Computed values

| crystal | space group | system | theory | remark | result | measured |
|---|---|---|---|---|---|---|
| cation-first InAs/In2PAs interface with In2PAs under +1.5% strain | - | - | Our DFT code (r2SCAN) | positive if it keeps its carrier in the second material | valence band offset -0.0749 eV; CBM offset -0.269 eV | - |
| BeRb2GeO4 | I-4 | - | r2SCAN | - | theoretical smallest valence-to-conduction band separation at the same k-point 4.83 eV | - |
| Pt3In overlayer on Re/Os(0001) (+1.3% strain, 250 °C) | - | - | RPBE harmonic vibrations | - | M–CO stretching frequency of atop CO 429 cm^-1; C-O stretch freq. (CO, top site) 2038 cm^-1 | - |
| YScO3 | Pnma | - | r2SCAN | - | self-trapping energy for holes 0.47 eV; depth of the hole polaron level 1.82 eV | - |
| Ce2N2BrCl | P4mm | - | r2SCAN | - | cell volume per atom 19.8 A^3/atom | - |
| Th16As2O29 | I-42m | Sc on Th's site | the study of a defect (r2SCAN, against HSE06's band edges, with one trapped carrier's self-interaction removed) | - | defect formation energy E_f (E_F at midgap, most favorable chemical potentials) -0.41 eV | - |
| C impurity in Al9Ga27N36 | - | - | HSE06 with charge correction, and PBE+U band edges corrected to HSE06 | - | defect level above the VBM 1.138 eV | - |
| NaBaScSi2O7 | P21/m | - | a calculation of Eu²⁺'s light (r2SCAN+U ΔSCF and a learned potential's force constants) | - | Eu²⁺ emission bandwidth at 300 K 442 meV | - |
| InAs–GaAs alloy (47% GaAs) doped with Zn to 10^16.1 cm⁻³, grown at 500 °C, anion share 0.2 and a hydrogen partial pressure of 10^−1 bar, with a post-growth anneal at 400 °C | - | - | VASP (PBEsol with hybrid band edges) | an upper limit | decimal logarithm of the compensation charge density in cm⁻³ 12 | - |
| BiZr3Th | I4/mmm | - | r2SCAN+rVV10 | - | theoretical E_g 0.00 eV | - |
| La2P (331) | Fm-3m | - | r2SCAN+rVV10 | - | surface formation energy 1.06 J/m² | - |
| TiZrBa2O6 | Fm-3m | - | r2SCAN | - | magnetic moment 0.00 Bohr magnetons per atom | - |
| VKTeO6 | P3 | neutral O vacancy, O-rich | r2SCAN+U | - | energy of formation 1.60 eV | - |
| ScOF | Pbca | - | r2SCAN+rVV10 | - | magnetic moment 0.00 Bohr magnetons per atom | - |
| Mo2MgB2 | P4/mbm | - | r2SCAN | - | theoretical density 6.97 g/cm³; crystal binding energy relative to isolated atoms 5.27 eV/atom; total DOS at the Fermi energy 0.588 per eV per atom | - |
| Li2CdGeS4 | Pmn21 | - | r2SCAN | - | cell volume per atom 21.3 A^3/atom | volume 21.10 Å³/atom (296 K, diffraction) |
| FeInB2O6 | R-3 | - | r2SCAN+U | - | theoretical E_g 2.62 eV | - |
| Pd2SrP2 (112) | I4/mmm | - | PBE | - | surface formation energy 0.64 J/m² | - |
| ZrNi2Si2 | I4/mmm | (103) surface | RPBE | on (103), nearest to Ni | dissociative adsorption barrier of gas-phase H2 (RPBE) 0.24 eV; RPBE energy barrier for H2 dissociation from the molecularly adsorbed state 0.40 eV; RPBE energy of the H2 dissociation transition state relative to the gas-phase molecule and clean surface 0.24 eV; E_ads(dissociated H2, adjacent fragments, RPBE) -0.04 eV | - |
| RhHo2Si3 (11-22) | P63/mmc | - | r2SCAN | - | surface formation energy 1.52 J/m² | - |
| BiPbKF6 | Cmcm | - | r2SCANh | - | theoretical E_g 5.48 eV | - |
| TcW4P5 (10-13) | P-6m2 | - | RPBE | - | non-dissociative N2 adsorption energy with the RPBE functional -1.01 eV | - |
| crystal of SnSe grown at anion share 1 and a temperature of 700 °C, with sodium doping of 10^19.63 per cm³ | - | - | Our DFT code (r2SCAN) | in holes, at the solubility limit | log10 of the maximum achievable doping in cm⁻³ 20.68 | - |
| rock-salt PaN | - | - | PBE | - | cell volume per atom 15.2 A^3/atom | - |
| Ca3AsN | Pnma | - | r2SCAN | - | E_form -1.30 eV/atom | - |
| NaCaP | F-43m | (211) surface | r2SCAN+rVV10 | - | surface formation energy 0.91 J/m² | - |
| Sn2Hf | P6222 | - | r2SCAN | - | magnetic moment 0.00 Bohr magnetons per atom | - |
| CdK2GeO4 | I-4 | - | an optimally tuned hybrid with spin-orbit coupling | - | theoretical E_g 5.27 eV | - |
| KNiIn4 | P4/nbm | - | r2SCAN | - | cell volume per atom 28.2 A^3/atom | - |
| calcite-type MgCO3 | - | - | r2SCAN | - | magnetic moment 0.00 Bohr magnetons per atom | - |
| calcite CaCO3 | R-3c | - | r2SCAN | - | theoretical density 2.71 g/cm³; energy relative to the most stable decomposition products -223 meV per atom; crystal binding energy relative to isolated atoms 6.08 eV/atom | density 2.7 g/cm³ (calcite), cohesive energy 2849.3 kJ/mol (298 K, enthalpy of atomisation at 298.15 K) |
| zinc-blende InN (110) | - | - | r2SCAN+rVV10 | - | surface formation energy 1.73 J/m² | - |